First-principles data

- cubic TiOsIrAl [F-43m]: r2SCAN meta-GGA formation energy -0.97 eV atom⁻¹
- monoclinic Zn3W3O8 [Cm]: r2SCAN+U formation energy -1.70 eV atom⁻¹
- monoclinic TiB2O5 [P21/c]: r2SCAN meta-GGA formation energy -2.75 eV atom⁻¹
- TbB3O6 [C2/c]: r2SCAN meta-GGA formation energy -2.98 eV atom⁻¹
- hexagonal MoRe2B6 [P63/mmc]: r2SCAN meta-GGA formation energy -0.44 eV atom⁻¹
- rhombohedral Rb3NaEr2(IO3)F9 [R3m]: r2SCAN meta-GGA formation energy -3.07 eV atom⁻¹
- rhombohedral Si2O3Br2 [R3]: r2SCAN meta-GGA formation energy -2.24 eV atom⁻¹
- In4S3 [Pnma]: r2SCAN meta-GGA formation energy -0.57 eV atom⁻¹
- Cs2LiAsO3 [P21/m]: HSE06 hybrid DFT formation energy -1.64 eV atom⁻¹
- monoclinic Ta2Se [C2/m]: r2SCAN meta-GGA formation energy -0.37 eV atom⁻¹
- rhombohedral SnSb4As3 [R3m]: r2SCAN meta-GGA formation energy 0.01 eV atom⁻¹
- orthorhombic CuPt3O4 [Cmmm]: r2SCAN+rVV10 formation energy -0.58 eV atom⁻¹
- tetragonal Zn3SiP2Se2 [P-4m2]: r2SCAN+rVV10 formation energy -0.57 eV atom⁻¹
- NaLa2AuO6 [P21/c]: r2SCAN meta-GGA formation energy -2.23 eV atom⁻¹
- tetragonal HgZnI4 [I-4]: DFT-LDA formation energy -0.40 eV atom⁻¹
- rhombohedral K4Pt [R-3m]: r2SCAN+rVV10 formation energy 0.06 eV atom⁻¹
- perovskite sodium antimonate: r2SCAN meta-GGA formation energy -1.74 eV atom⁻¹
- trigonal MgHfV2N4 [P-3m1]: r2SCAN meta-GGA formation energy -1.31 eV atom⁻¹
- B2 ScIr [Pm-3m]: DFT (PBEsol) formation energy -1.01 eV atom⁻¹; vs lab value: formation enthalpy -180 kJ/mol (give or take 0.031, by direct synthesis calorimetry)
- tetragonal BaMn2Te6 [I4/mmm]: r2SCAN+rVV10 formation energy -0.61 eV atom⁻¹
- tetragonal MgZnGeO4 [P4122]: HSE06 hybrid DFT formation energy -2.05 eV atom⁻¹
- monoclinic NaHTe [P21/m]: r2SCAN+rVV10 formation energy -0.48 eV atom⁻¹
- rhombohedral NiHfO3 [R-3]: r2SCAN+U formation energy -2.72 eV atom⁻¹
- tetragonal MgPd5Te2 [I4/mmm]: DFT (PBEsol) formation energy -0.44 eV atom⁻¹
- trigonal Cs2Se6O12(SeO4) [P3]: r2SCAN meta-GGA formation energy -0.89 eV atom⁻¹
- tetragonal ZrNbN [P4/mmm]: r2SCAN meta-GGA formation energy -1.28 eV atom⁻¹
- orthorhombic iron(III) niobate [P21212]: r2SCAN+U formation energy -2.44 eV atom⁻¹
- PdPo [P63/mmc]: r2SCAN meta-GGA formation energy -0.28 eV atom⁻¹
- orthorhombic Cu2Ag6Zn3Si2 [Pmma]: r2SCAN meta-GGA formation energy 0.02 eV atom⁻¹
- tetragonal Ca2TaSi6N11 [P4bm]: r2SCAN meta-GGA formation energy -1.26 eV atom⁻¹
- Gd7ScW12O48 [R3]: HSE06 hybrid DFT formation energy -2.67 eV atom⁻¹
- monoclinic Ni3GeO5 [C2/m]: r2SCAN+U formation energy -1.45 eV atom⁻¹